DFT results

indium tin telluride In2SnTe in No. 122
functional: r2SCANh
volume: 36 Å³/atom

vanadium cobalt silicide VCo3Si4 in No. 146
functional: DFT-r2SCAN
volume: 11 Å³/atom

iron palladium boride Fe4Pd5B in No. 1
functional: DFT-r2SCAN
volume: 13 Å³/atom

cesium scandium telluride CsScTe4 in No. 15
functional: r2SCAN+rVV10
volume: 38 Å³/atom

Ag13Cu10Te3I21 in No. 25
functional: r2SCAN+rVV10
volume: 30 Å³/atom

MgPd2Al intermetallic in No. 225
functional: DFT-r2SCAN
volume: 15 Å³/atom

Ir3Se6Br2 in No. 148
functional: DFT-r2SCAN
volume: 21 Å³/atom

Mg2PaN3 in C2/m
functional: DFT-r2SCAN
volume: 13 Å³/atom

pyrochlore La2Hf2O7 in Fd-3m
functional: DFT-HSE06
volume: 14 Å³/atom

titanium tantalum nitride TiTa4N5 in No. 166
functional: DFT-r2SCAN
volume: 10 Å³/atom

GaSn2Bi in I-42d
functional: DFT-r2SCAN
volume: 34 Å³/atom

silver mercury aluminum oxide Ag15Hg2Al15O32 in No. 166
functional: DFT-r2SCAN
volume: 11 Å³/atom

magnesium ruthenium rhodium phosphide Mg4RuRh6P6 in No. 229
functional: DFT-PBEsol
volume: 14 Å³/atom

Ti2Cu4Pb intermetallic in No. 63
functional: DFT-r2SCAN
volume: 16 Å³/atom

Pr2MgNiO6 in P21/c
functional: DFT-r2SCAN
volume: 11 Å³/atom

CsC7Bi3 in Pc
functional: r2SCAN+rVV10
volume: 21 Å³/atom

TiGe3O8 in C2
functional: DFT-HSE06
volume: 17 Å³/atom

BaZrSeS2 in No. 127
functional: r2SCAN+rVV10
volume: 26 Å³/atom

TiNiRh2 intermetallic in No. 194
functional: DFT-r2SCAN
volume: 13 Å³/atom

TeO2 (tellurium(IV) oxide) in No. 13
functional: r2SCAN+rVV10
volume: 16 Å³/atom
observed: TeO2 (P41212): volume = 14.66 Å³/atom (diffraction)

thallium bismuth molybdenum oxide TlBiMoO5 in No. 2
functional: DFT-PBEsol
volume: 18 Å³/atom

Ca3Mg2As2Te2 in R-3m
functional: r2SCAN+rVV10
volume: 27 Å³/atom

barium silver silicide Ba2AgSi3 in No. 70
functional: DFT-r2SCAN
volume: 27 Å³/atom
observed: volume = 26.30 Å³/atom (diffraction)

Sr3Pd intermetallic in No. 62
functional: r2SCAN+rVV10
volume: 39 Å³/atom

cobalt ruthenium phosphide CoRuP2 in No. 26
functional: DFT-r2SCAN
volume: 12 Å³/atom

Y3Pa3Hf2O16 in C222
functional: DFT-r2SCAN
volume: 13 Å³/atom

cobalt gallium antimonide Co2GaSb in No. 4
functional: r2SCAN+rVV10
volume: 14 Å³/atom

gallium rhodium oxide GaRhO3 in No. 148
functional: DFT-r2SCAN
volume: 10 Å³/atom

sodium yttrium sulfide NaY4S5 in No. 71, NSP calculation
functional: DFT-r2SCAN
volume: 21 Å³/atom

scandium niobium carbide ScNb3C3 in No. 214
functional: DFT-r2SCAN
volume: 13 Å³/atom

PdF4 in Fdd2
functional: r2SCAN+rVV10
volume: 12 Å³/atom
observed: volume = 12.57 Å³/atom (diffraction)

Ca6AlSi2 in Pnma
functional: DFT-r2SCAN
volume: 28 Å³/atom